{"compound": "S11Ta2Tl4", "space_group": "#2", "system": "cell and ions relaxed in r2SCAN+rVV10", "method": "DD-r²SCANH with spin-orbit coupling", "computed min. direct gap [eV]": 2.42}
{"compound": "bismuth copper oxyselenide", "space_group": "#129", "method": "PBE", "K_0 [GPa]": 75, "experimental value": "bulk modulus 83 GPa (powder, synchrotron XRD in diamond anvil cell)"}
{"compound": "europium oxysulfate", "space_group": "#15", "method": "PBE", "E_f [eV atom⁻¹]": -2.3}
{"compound": "barium disilicate", "space_group": "#62", "method": "B3LYP", "remark": "of the electrons alone, at long wavelengths", "index of refraction (n)": 1.58, "birefringence": 0.0234, "experimental value": "refractive index 1.617 (sanbornite (β, orthorhombic), at 589 nm, single value for biaxial crystal)"}
{"compound": "pyrochlore ytterbium titanate", "method": "MS2", "c33 [GPa]": 355, "c44 [GPa]": 101, "c66 [GPa]": 101}
{"compound": "CsCuS3Zr", "space_group": "#63", "method": "r²SCANh", "cell parameter a [Å]": 3.786, "unit cell dimension b [Å]": 15.492, "unit-cell edge length c [Å]": 9.850, "experimental value": "a = 3.781 Å (single crystal, 293 K, single-crystal X-ray diffraction, on the paper's own axes)"}
{"compound": "KSb", "space_group": "#14", "method": "LDA", "E_f [eV atom⁻¹]": -0.5, "experimental value": "formation enthalpy -82.42 kJ/mol, or -0.4271 eV/atom (298.15 K, National Bureau of Standards selected value)"}
{"compound": "AgIn3K2Se6", "space_group": "#15", "method": "r²SCAN+D3", "volume [Å³/atom]": 30, "experimental value": "volume 29.69 Å³/atom (293 K, diffraction)"}
{"compound": "NdVO4", "space_group": "I41/amd", "system": "on the r2SCAN structure", "method": "DD-RSH-CAM", "remark": "4f levels left out", "computed min. direct gap [eV]": 6.21, "experimental value": "optical gap 3.72 eV (zircon, single crystal, 298 K, UV-vis absorption)"}
{"compound": "spinel sodium molybdate", "method": "RPBE", "volume [Å³/atom]": 15, "experimental value": "volume 13.50 Å³/atom (298 K, diffraction)"}
{"compound": "CsCl-type iron monoaluminide", "method": "r²SCAN+D3", "E_f [eV atom⁻¹]": -0.2, "experimental value": "formation enthalpy -50 kJ/mol (B2)"}
{"compound": "brown phase BaCuNd2O5", "method": "revPBE", "cell parameter a [Å]": 6.813, "unit-cell edge length c [Å]": 5.920, "experimental value": "a = 6.703, c = 5.819 Å (diffraction)"}
{"compound": "boron sulfide-I", "method": "PBE+D3", "computed band gap [eV]": 1.9, "experimental value": "B2S3 (phase not stated): band gap 3.7 eV"}
{"compound": "ilmenite sodium bismuthate", "method": "r2SCAN", "E_f [eV atom⁻¹]": -1.3}
{"compound": "α-tin monosulfide", "method": "RPBE", "longitudinal wave velocity v_l [km/s]": 1.98, "transverse elastic wave velocity [km/s]": 1.30, "θ_D [K]": 123, "experimental value": "longitudinal speed of sound 3715 m/s (ultrasonic pulse echo), transverse speed of sound 1701 m/s (ultrasonic pulse echo), Debye temperature 270 K (orthorhombic, 80 K)"}
{"compound": "perovskite terbium manganite", "method": "r²SCAN+D3", "cell parameter a [Å]": 5.813, "unit cell dimension b [Å]": 7.359, "unit-cell edge length c [Å]": 5.256, "experimental value": "a = 5.302, b = 5.856, c = 7.4 Å (orthorhombic distorted perovskite, 300 K, Pbnm setting, powder neutron diffraction, on the paper's own axes)"}